Calculated properties

Ge4InBi3Te10 in Pm was studied in PET-MAD-S 1.6 (machine-learned potential), where its V/N equals 32.9 Å^3/atom.
Within PBE, NbTaO5 in Pm is found to have a V/N of 14.1 Å^3/atom.
ordered Sn0.125Si0.875 in P3m1 was studied in GFN1-xTB (tight binding), where its V/N equals 23.0 Å^3/atom.
Within r2SCAN, HfBaH6 in R-3m is found to have a V/N of 9.2 Å^3/atom.
In2CS in P3m1 (under biaxial strain of -1% in the (0001) plane) was studied in PBE, where its V/N equals 21.1 Å^3/atom.
Within rev-vdW-DF2, Pb6C5Ge in P3m1 is found to have a V/N of 20.9 Å^3/atom.
Measurements on TaSi2 (P6422) find a volume of 14.47 Å³/atom (diffraction). Within SevenNet-l3i5 (machine-learned potential), tantalum disilicide in I4/mmm is found to have a V/N of 14.5 Å^3/atom.
HgCuAgI4 in P222 (under biaxial strain of +1% in the (001) plane) was studied in GFN1-xTB (tight binding), where its V/N equals 36.6 Å^3/atom.
Experimentally, NiRuLa2O6 (P21/c) has a volume of 12.25 Å³/atom (diffraction). NiRuLa2O6 in P4/mmm was studied in PBEsol, where its V/N equals 11.6 Å^3/atom.
Within PBEsol, ReTaNb2 in P2/m is found to have a V/N of 16.6 Å^3/atom.
In the lab, Bi2S3 (Pnma) shows a volume of 25.36 Å³/atom (diffraction). Within PBE+D3(BJ), bismuth trisulfide in R-3m is found to have a V/N of 25.4 Å^3/atom.
SnPbBa2O6 in I4/m (under 6 GPa pressure) was studied in AM05, where its V/N equals 14.5 Å^3/atom.
Al3B4N7 in Cm (under 2 GPa pressure) was studied in rVV10, where its V/N equals 10.6 Å^3/atom.
In the lab, AlN (P63mc) shows a volume of 10.43 Å³/atom (diffraction). Within r2SCAN+D3(BJ), 2H-aluminium nitride is found to have a V/N of 10.3 Å^3/atom.
As measured, ZnS (P63mc) has a volume of 19.81 Å³/atom (diffraction). 2H-zinc(II) sulfide was studied in optB88-vdW, where its V/N equals 20.5 Å^3/atom.
ordered InP0.25As0.25Sb0.5 in R3m was studied in PET-OMAD-S (machine-learned potential), where its V/N equals 30.6 Å^3/atom.
BiCa6SiN2 in Fm-3m was studied in LDA, where its V/N equals 21.2 Å^3/atom.
ordered Ge1.5Si1.5N4 in P-6 (under biaxial strain of +1% in the (0001) plane) was studied in PBEsol, where its V/N equals 11.7 Å^3/atom.
Measurements on WC (P-6m2) at ambient pressure find a volume of 10.32 Å³/atom (diffraction). hexagonal tungsten monocarbide in P-6m2 (under 12 GPa pressure) was studied in BLYP, where its V/N equals 10.6 Å^3/atom.
In experiments on unstrained NbCuO3 (C2/m), the volume is 13.54 Å³/atom (diffraction). Within SevenNet-l3i5 (machine-learned potential), NbCuO3 in R-3c (-1% uniaxial deformation along [11-20]) is found to have a V/N of 11.4 Å^3/atom.
Within PBEsol, ordered In0.5Ga0.5N in P3m1 is found to have a V/N of 13.6 Å^3/atom.
In the lab, unstrained SrSi (Cmcm) shows a volume of 27.64 Å³/atom (diffraction). Within PET-OMAD-S (machine-learned potential), CrB-type SrSi in Cmcm (-1.2% biaxial strain in the (100) plane) is found to have a V/N of 26.3 Å^3/atom.
Sc3InN4 in C2/m was studied in PBEsol, where its V/N equals 11.6 Å^3/atom.
Within PBE+D3(BJ), bulk Janus 3R-MoSSe (under biaxial strain of +1% in the (0001) plane) is found to have a V/N of 18.6 Å^3/atom.
Cu3AuMg2 in R-3m (under biaxial strain of +0.75% in the (0001) plane) was studied in EAM (force field), where its V/N equals 16.2 Å^3/atom.
Within PBE, Ba3CaP2O in P4/mmm is found to have a V/N of 34.4 Å^3/atom.
Within r2SCAN+rVV10, Sn2Sb2Te5 in R3m is found to have a V/N of 33.1 Å^3/atom.
Within PBEsol, KTiOSe in Pmm2 is found to have a V/N of 23.1 Å^3/atom.
PbSiP2 in R3m (under biaxial strain of -0.8% in the (0001) plane) was studied in PET-MAD-S 1.6+D3(BJ) (machine-learned potential), where its V/N equals 26.2 Å^3/atom.
Experiment gives unstrained ZnO (P63mc) a volume of 11.90 Å³/atom (293 K, diffraction). Within BLYP, wurtzite zinc(II) oxide (under biaxial strain of +1.5% in the (0001) plane) is found to have a V/N of 13.0 Å^3/atom.
Pb2Rh3Se2 in R-3m was studied in SevenNet-0 (machine-learned potential), where its V/N equals 20.5 Å^3/atom.
Experiment gives ZrSiO4 (I41/amd) a volume of 10.94 Å³/atom (diffraction). Within r2SCAN, ZrSiO4 in F-43m is found to have a V/N of 23.4 Å^3/atom.